Calculated properties

r2SCAN+rVV10 gives Ni9As8 (Fm-3m, cubic) a mass per unit volume of 7.03 g/cc, a formation energy with respect to competing phases of 84 meV per atom, an E_coh per atom of 4.28 eV/atom and a DOS at the Fermi level of 0.46 per eV per atom.
DFT-r2SCAN gives PbHg2Pd2Te (Cmcm, orthorhombic) a cell volume per atom of 23.4 Å³ per atom.
DFT-r2SCAN gives FeMoAs2 (P2_1/m, monoclinic) a formation energy of -0.20 eV/atom.
DFT-r2SCAN gives Ta2Ba3O8(10-11) (R-3m, rhombohedral) a γ_surf of 0.63 J m⁻².
r2SCAN+U predicts that the (10-1) surface of Cs2NiAlMo4O16 (P-1) (on: anion) has a H adsorption energy at an anion site of -1.86 eV.
DFT-r2SCAN predicts that RuTiPdO6 (Cmmm, orthorhombic) has a formation energy of -1.64 eV/atom.
DFT-HSE06 predicts that TlHgF3 (Pnma) has a formation energy of -1.62 eV/atom.
DFT-HSE06 predicts that GaInO3 II has a cell volume per atom of 11.5 Å³ per atom. Experiment gives it a volume of 11.42 Å³/atom (diffraction).
DD-RSH-CAM with spin-orbit coupling predicts that B2AsP (I-42d, tetragonal) has a calculated bandgap energy of 1.80 eV.
DFT-HSE06 predicts that CaFe2O4-type Al2MgO4 has a calculated lowest direct bandgap of 7.19 eV and a mass per unit volume of 3.96 g/cc. Experimentally, Al2MgO4 (spinel) has a density of 3.6 g/cm³ (polycrystal, true density of electrofused product, pores excluded).
DFT-r2SCAN predicts that TiW2B4 (P42/mmc) has a magnetic moment of 0.00 Bohr magnetons per atom.
DFT-r2SCAN predicts that Ga4Nd3LaO12 (Pm, monoclinic) has a K_0 of 184 GPa.
r2SCAN+rVV10 gives Ca2Ag2Bi2Ge2O2H2Se7 (P2_1/m, monoclinic) a magnetic moment of 0.00 Bohr magnetons per atom.
r2SCAN, under hydrostatic pressure predicts that Al2GeO5 (C2/c, monoclinic) has a bulk modulus B under hydrostatic conditions of 234 GPa.
DFT-r2SCAN gives the (001) surface of LiSrCuGeSe4 (I-4) a γ_surf of 0.44 J m⁻².
r2SCAN+rVV10 predicts that TaS2(1 0 0) (Ama2, orthorhombic) has an ionisation energy of 6.11 eV.